| formula | symmetry | case | method | remark | volume [Å³ per atom] | lab value |
|---|---|---|---|---|---|---|
| Ge4SSe2Te | P2/m | at a pressure of 4.5 GPa | r2SCAN meta-GGA | - | 21.2 | - |
| Ge2LaTa2 | I4/mmm | - | DFT (PBEsol) | - | 20.2 | - |
| CaCu3O4 | Cmmm | - | r2SCAN meta-GGA | - | 12.0 | - |
| Sc3Rh2Pt | P4/mmm | -2% biaxial strain in the (001) plane | r2SCAN meta-GGA | doubtful: the k-mesh, or the interpolation on it, may be too coarse | 16.6 | - |
| ordered Hf0.75Ti0.25O2 | R-3m | at a pressure of 8 GPa | HSE06 hybrid DFT | - | 9.9 | - |
| BrCl5CrCs2K | I4mm | - | BEEF-vdW | - | 33.5 | - |
| ε-Co | P4132 | - | MACE-MPA-0 (machine-learned potential) | - | 11.1 | Co (Fm-3m): volume = 11.13 Å³/atom (diffraction) |
| Co4Ir2MoW | Amm2 | +0.5% equibiaxial strain in (001) | MACE-MPA-0 (machine-learned potential) | - | 12.8 | - |